When Fe incorporated on the Ge sublattice in tetragonal NaGaGeS4 (space group I-4, tetragonal) (1 of 4 replaced) is calculated with SevenNet-0 (machine-learned potential), the substitution energy is 1.15 eV.
We ran r²SCAN on As incorporated on the S sublattice (site 1 of 3) in orthorhombic BaLaCuS3 (space group Pnma, orthorhombic) (1 of 24 replaced) and found that its total spin magnetic moment of the cell is 1 μ_B and its maximum atom-resolved spin moment is 0.176 μ_B.
We ran HSE06 on a neutral Ba self-interstitial in tetragonal Ba2Mg4GaSn3 (space group P-4m2, tetragonal) (30 atoms per supercell) and found that its density of states within about 0.4 eV of the Fermi energy is 0.216 states/eV per atom.
When a neutral Ta antisite on the W site in orthorhombic Ta2WMo2 (space group Fmm2, orthorhombic) (35 atoms per supercell) is calculated with r²SCAN+SOC, the density of states within about 0.4 eV of the Fermi energy is 0.626 states/eV per atom.
We ran HSE06 on a neutral In-on-Sn antisite (next to 3 Cu) in AuCuIn2Sn4 (space group P3m1) (32-atom cell) and found that its density of states within about 0.4 eV of the Fermi energy is 0.396 states/eV per atom.
When neutral interstitial O in trigonal Sc2Se (space group P-3m1, trigonal) (pure-element reservoirs, 27-atom supercell) is calculated with HSE06 (remark: doubtful: it includes the strain energy of another functional's geometry), the energy of formation is -5.53 eV.
When a neutral Mo-on-Nb antisite in Nb3Mo3PtAl (space group R3) (32-atom cell) is calculated with r²SCAN+SOC, the density of states within about 0.4 eV of the Fermi energy is 0.985 states/eV per atom.
We ran TASK on rhombohedral Hf4Ti3N7 (space group R3m, rhombohedral) and found that its density of states within about 0.4 eV of the Fermi energy is 0.337 states/eV per atom.
We ran HSE06 on the (110) surface of MoIr (space group P4/mmm) (9.7 Å film) and found that its work function φ is 4.61 eV.
We ran ωB97X on Mg4SeO3 (space group Pm-3m) and found that its strong-absorption onset (α = 10 μm⁻¹) is 9.853 eV, its spectral reflectance at 589 nm is 6.198 %, its optical constant n at 589 nm is 1.663, its extinction coefficient at 589 nm is 0.000, its optical constant n at 193 nm is 1.774 and its extinction coefficient at 193 nm is 0.000.
We ran PBEsol on a neutral Ti-site vacancy (14-fold site) in tetragonal Ti3IrO (space group I4/mcm, tetragonal) (30 atoms per supercell) and found that its density of states within about 0.4 eV of the Fermi energy is 0.760 states/eV per atom.
When monoclinic V5Pd7 (space group C2/m, monoclinic) is calculated with PET-MAD-S 1.6 (machine-learned potential), the cell volume per atom is 14.0 Å3/atom.
In experiments on Ga2Te5 (I4/m), the smallest direct gap is 1.36 eV (film, optical absorption corrected for scattering). We ran HISS on V substituting for Te (3-fold site) in Ga2Te5 (space group I4/m) (1 in 20) and found that its computed largest gap near E_F is 0.671 eV, its computed energy gap between occupied and unoccupied states is 0.671 eV, its total spin magnetic moment of the cell is 3 μ_B and its maximum atom-resolved spin moment is 2.744 μ_B.
We ran HSE06 on tetragonal Ag4Zn5Al (space group P4/mmm, tetragonal) and found that its density of states within about 0.2 eV of the Fermi energy is 0.249 states/eV per atom.
We ran r²SCAN on a (1 1 0) slab of tetragonal WPt5Cu4 (space group P4/mmm, tetragonal) (t_film = 3.9 Å) and found that its work function φ is 5.23 eV.
We ran PBEsol on Na incorporated on the Lu sublattice in zircon-type lutetium orthovanadate (1 of 6 replaced) and found that its substitution energy is 9.78 eV.
When a (1 1 0) slab of cubic ScTiCo2 (space group Fm-3m, cubic) (t_film = 6.4 Å) is calculated with r²SCAN (remark: doubtful), the density of states within about 0.2 eV of the Fermi energy is 0.819 states/eV per atom, the spin polarization ratio near the Fermi energy is -17.36 % and the maximum atom-resolved spin moment is 1.134 μ_B.
When a (11-20) slab of hexagonal MgHf4InN2 (space group P-6m2, hexagonal) (t_film = 8.0 Å) is calculated with r²SCAN+SOC, the work function φ is 3.39 eV.
We ran PBEsol on a (1 1 0) slab of tetragonal Y3PdAg2 (space group P4/mmm, tetragonal) (t_film = 7.5 Å) and found that its surface energy γ is 1.13 J/m².
We ran r²SCAN on Ge incorporated on the Sn sublattice in rhombohedral AgSn2Sb (space group R-3m, rhombohedral) (1 of 14 replaced) and found that its lattice parameter along the a axis is 4.183 Å, its c-axis lattice parameter is 20.40 Å, its avg. dopant–NN distance (6 neighbors) is 2.738 Å and its lattice volume change on a per-atom basis is -1.632 %.
In the lab, BiSeI (Pnma) shows an ionisation energy of 6.3 eV (approximate, BiOI contamination on sample surface). We ran r²SCAN+D3(BJ) on a (0 1 0) slab of orthorhombic BiSeI (bismuth selenoiodide) (space group Pnma, orthorhombic) (t_film = 4.2 Å) and found that its IP is 6.34 eV.
When the (010) surface of Sc5Bi (space group Cmmm) (20.9 Å film) is calculated with HISS, the work function φ is 3.69 eV.
We ran AM05 on Te incorporated on the Br sublattice in monoclinic Ba2HgO2Br2 (space group C2/m, monoclinic) (1 of 8 replaced) and found that its total spin magnetic moment of the cell is 0.998 μ_B and its maximum atom-resolved spin moment is 0.350 μ_B.
When a neutral Zr-site vacancy in trigonal ZrNbTe4 (space group P-3m1, trigonal) (24 atoms per supercell) is calculated with r²SCAN+D3(BJ), the mean outward NN displacement Δr around the defect is -0.073 Å and the maximum atomic displacement in the host lattice is 0.074 Å.
When a (1 1 0) slab of tetragonal Y2TeSe (space group P4mm, tetragonal) (t_film = 5.8 Å) is calculated with r²SCAN, the density of states within about 0.2 eV of the Fermi energy is 0.472 states/eV per atom.
When the (110) surface of MgLaCuZn (space group F-43m) (7.3 Å film) is calculated with r²SCAN, the work function φ is 3.12 eV.
We ran HSE12 on Au7CdInGa2 (space group C2) and found that its density of states within about 0.4 eV of the Fermi energy is 0.239 states/eV per atom.
We ran LAK on Pb incorporated on the In sublattice in orthorhombic K2NaInSb2 (space group Cmce, orthorhombic) (1 of 4 replaced) and found that its maximum atom-resolved spin moment is 0.091 μ_B.
We ran HSE06 on orthorhombic SrPb3Cu2O4F4 (space group Amm2, orthorhombic) and found that its computed bandgap energy is 0.00 eV.
When a neutral Ga-site vacancy (4-fold site) in orthorhombic Sr2Zn4Ga3Ge (space group C222, orthorhombic) (30 atoms per supercell) is calculated with mBEEF, the density of states within about 0.4 eV of the Fermi energy is 0.338 states/eV per atom.
We ran r²SCAN on the (100) surface of CeS2 (space group P4/nmm) (8.0 Å film) and found that its IP is 6.62 eV.
When Pb incorporated on the Tl sublattice in Tl2Pt2O7 pyrochlore (1 of 8 replaced) is calculated with WC (remark: doubtful: it includes the strain energy of another functional's geometry), the substitution energy is -0.26 eV.